Computed values

tetragonal Ba6TiSiO10 in I-42m; PBEsol; calculated smallest direct gap 2.913 eV
gamma-copper(I) chloride; revTPSS; volume 19.2 Å³/atom; vs experimental value: volume = 19.90 Å³/atom (diffraction)
hexagonal titanium disulfide in P6_3mc; rev-vdW-DF2; density 3.228 g/cm³; mean distance to the nearest neighbour 2.419 Å; lattice constant a 3.386 Å; lattice constant c 11.61 Å; mean distance from the Ti site to its 6 nearest neighbours 2.420 Å; vs experimental value: TiS2 (hexagonal, P-3m1): density = 3.22 g/cm³
monoclinic LaMn2NbO6 in Pc; r2SCAN; largest spin moment on one atom 4.550 μB
W2MoO9 in Cmmm, at 5 GPa; PBE0@PBE; calculated band gap 2.49 eV
trigonal ordered Mg0.375Zn0.625O in P3m1, under uniaxial strain of +3% in the [1-100] direction, other dimensions fixed; PBEsol; mean distance to the nearest neighbour 1.994 Å; shortest distance from Zn to its first shell of neighbours 1.995 Å; longest distance from Zn to its first shell of neighbours 2.009 Å
rhombohedral FeLa2BiO6 in R-3; PBE+U; largest spin moment on one atom 4.337 μB
Bi2Sb2S3Te3 in Cm; PET-MAD-S 1.6+D3(BJ) (machine-learned potential); lowest optical phonon at the zone centre (negative if imaginary) 33.07 cm⁻¹
rhombohedral ordered Zr0.25Ti0.75N in R-3m, (0001) in-plane biaxial strain of -1.5%; LDA; density of states within about 0.2 eV of the Fermi level 0.393 states/eV per atom
monoclinic ordered GeSe0.75S0.25 in Pc; rev-vdW-DF2; formation energy -0.28 eV/atom
Al4P3As in Amm2; PET-OMat-S (machine-learned potential); shear modulus (Hill average) 44.66 GPa; Young's modulus (Hill average) 112.7 GPa; Poisson's ratio (Hill average) 0.262; Vickers hardness (empirical estimate) 6.744 GPa; longitudinal speed of sound in a polycrystal 7.213 km/s; transverse speed of sound in a polycrystal 4.097 km/s
rhombohedral Y2SrTiO6 in R32, under 2 GPa pressure; MACE-MPA-0 (machine-learned potential); volume 15.0 Å³/atom
monoclinic Ga4Al2SbPAs4 in C2, (001) in-plane biaxial strain of -2%; HSE06@PBE; calculated smallest direct gap 1.302 eV
hexagonal Ga3NSe3 in P-62m, under 1.5 GPa pressure; vdW-DF-cx; hole mass (harmonic mean over directions) 1.146 m_e
trigonal K3ClI2 in P-3m1, biaxially strained by +2.4% in the (11-20) plane, cell otherwise fixed; LAK; calculated smallest direct gap 4.073 eV
ZrCo6Ge3Si3 in P-6m2, at 1.5 GPa; MS2; calculated band gap 0.00 eV